Crystal, Space group, System, Method, Remark, Calculated min. direct gap [eV], measured
Sr2AlTaO6, P4/mmm, -, DFT (PBEsol), -, 1.646, -
ordered W0.5Mo0.5STe, P3m1, -, DFT-LDA, -, 1.330, -
β-tridymite SiO2, P6_3/mmc, under +1.5% shear between [0001] and [1-100], HSE06@PBE, -, 7.130, "unstrained SiO2 (P42/mnm): optical gap = 8.75 eV (single crystal, 290 K, optical absorption threshold)"
Mg4PBr5, P-62m, -, r2SCAN meta-GGA, -, 2.791, -
MgSiN2, P3m1, -, GW (G0W0 from PBE), -, 3.030, "MgSiN2 (Pna21): smallest direct gap = 6.35 eV (film, optical transmittance)"
Pb2ZrSnO6, P4/mmm, on the lattice of Pb2TiSnO6, r2SCANh, -, 3.642, -
MgCdGa4O8, F-43m, -, HSE06@PBE, -, 3.633, -
4H-SiC, -, -, LDA (VWN), -, 3.304, "SiC (cubic, F-43m): smallest direct gap = 6.0 eV (300 K)"
Cd4ZnTe5, Imm2, -2% biaxial strain in the (001) plane, r2SCAN meta-GGA, -, 1.198, "unstrained Cd4ZnTe5 (alloy, F-43m): band gap = 1.57 eV (300 K, optical transmission cut-on)"
YScSi2O7, C2, -, PW91, -, 4.987, -
ordered W0.5Mo0.5Te2, P-6m2, "biaxial ε∥ = -3%, (0001) plane", HSE06@PBE, -, 1.492, -
InGaAlP3, Imm2, -, DFT (PBEsol), -, 1.421, -
ordered Ge2.5Si0.5N4, Pm, under uniaxial strain of +1% in the [001] direction, HSE06@PBE, -, 3.669, -
MgNb2O6, Pbcn, -, HSE06@PBE, -, 5.642, "optical gap = 4.2 eV (single crystal, 15 K, optical absorption edge)"
Al2NP, R3m, "+1% [1-100] uniaxial strain, lateral dimensions fixed", HSE06 hybrid DFT, -, 0.278, -
ordered PbW0.5Mo0.5O4, I-4, "biaxial ε∥ = +3%, (100) plane", HSE06@PBE, "doubtful: the step to a band edge, which was taken from another method's bands, may not hold here", 4.511, -